Computed values

compound & symmetry & case & theory & remark & result & measured \\
\hline
Mg2 N3 Nb1 & #38 & - & r2SCAN & - & electronic permittivity by r2SCAN 4.14 & - \\
C1 Th1 & #164 & - & PBEsol & - & bulk modulus 139 GPa & C1 Th1 (Fm-3m): bulk modulus 125 GPa \\
Nb1 Pd2 Se5 Y1 & #123 & - & r2SCAN+rVV10 & - & largest atomic moment 0.40 μB; magnetisation 0.00 T; size of the spin polarisation at Fermi level 0.00 % & - \\
Bi1 Cu1 K2 & #63 & - & r2SCAN+rVV10 & - & density 4.39 g/cm³; energy above competing phases 85 meV/atom; cohesive energy 2.42 eV/atom & - \\
ordered Sr₁.₅Ca₀.₅AlRuO₆ & #134 & - & r2SCAN & - & net moment per magnetic atom with spins free to turn 0.00 μB & - \\
Th₄FeCoC₄H₂ & #47 & - & r2SCAN & - & volume 15.0 Å³/atom & - \\
Cd1 N2 Si1 & #33 & (110) slab & r2SCAN & may be polar & surface energy 1.92 J/m2 & - \\
CaYMgNbO6 & P21 & - & r2SCAN & - & shear modulus 86 GPa; Young's modulus 218 GPa & - \\
Ta3 Te5 & #11 & - & r2SCAN+rVV10 & the magnetic order is undecided & largest atomic moment 0.21 μB; magnetisation 0.01 T; size of the spin polarisation at Fermi level 19 %; lead of parallel spins over the best other order 1 meV per magnetic atom & - \\
Cd1 O1 & #225 & - & r2SCAN & - & formation energy -1.26 eV/atom & formation enthalpy -1.34 eV/atom (monteponite, 298 K) \\
Cu2 Mn3 Te4 & #60 & - & r2SCAN & - & formation energy -0.34 eV/atom & - \\
Ca1 Na1 O4 V1 & #63 & - & r2SCAN & - & density 3.05 g/cm³; energy above competing phases 13 meV/atom; cohesive energy 5.59 eV/atom & - \\
AuInMoS4 & P21 & - & r2SCAN+rVV10 & - & calculated band gap 0.63 eV & - \\
Cr1 O7 Sb2 & #15 & - & r2SCAN+U+rVV10 & - & formation energy -1.67 eV/atom & - \\
Ga2 In1 La1 O6 & #60 & - & r2SCAN & - & volume 13.2 Å³/atom & - \\
Fe5 Pt2 & #12 & - & r2SCAN & - & density 12.20 g/cm³; energy above competing phases 28 meV/atom; cohesive energy 5.15 eV/atom; states at Fermi level 0.70 per eV per atom & - \\
Nb2 S4 Ti1 & #58 & - & PBEsol & - & density 5.15 g/cm³; energy above competing phases 19 meV/atom; states at Fermi level 0.36 per eV per atom & - \\
Al2 Mg1 Se4 & #6 & (101) slab & r2SCAN+rVV10 & perhaps lowered by a distortion & surface energy 0.46 J/m2 & - \\
NiTi6N7 & R-3 & (21-31) surface & r2SCAN & - & surface energy 1.75 J/m2 & - \\
Cu2 Na1 O2 & #62 & - & r2SCAN+U & - & largest atomic moment 0.64 μB; magnetisation 0.00 T; lead of parallel spins over the best other order -1 meV per magnetic atom & ordered moment 0.64 μB (isostructural to LiCu2O2, for Cu, quoted from earlier work) \\
hexagonal FeGe & P6/mmm & (20-21) surface & r2SCAN & - & surface energy 1.38 J/m2 & - \\
Hf1 O5 Ti3 & #4 & - & r2SCAN+U & - & formation energy -2.96 eV/atom & - \\
Cu3AlAs2 & Aem2 & - & r2SCAN+rVV10 & - & volume 15.2 Å³/atom & - \\
As1 Nb1 O4 & #14 & no spin & r2SCAN+rVV10 & - & volume 14.0 Å³/atom & - \\
Ge1 Sb4 Te4 & #164 & - & r2SCAN+D4 & - & formation energy -0.07 eV/atom & - \\
Al1 La1 O5 Zr1 & #55 & - & r2SCAN & - & magnetic moment 0.00 μB/atom & - \\
In2 Ir1 O5 & #166 & - & r2SCAN & - & volume 13.1 Å³/atom & - \\
Ca2 Fe6 O11 & #166 & (01-12) slab & r2SCAN & may be polar & surface energy 1.02 J/m2 & - \\
Fe1 Ir1 Li1 Mn1 Pt2 & #123 & - & r2SCAN & - & formation energy -0.33 eV/atom & - \\
Al2 O4 Pd1 & #132 & - & r2SCAN & - & density 4.40 g/cm³; energy above competing phases 166 meV/atom; cohesive energy 5.60 eV/atom & - \\
Bi1 Cd1 Na1 & #62 & (011) slab & r2SCAN+rVV10 & - & work function 3.16 eV & - \\
Bi3 Ni3 Ti2 & #151 & - & r2SCAN+rVV10 & the magnetic order is undecided & magnetic moment 0.02 μB/atom & - \\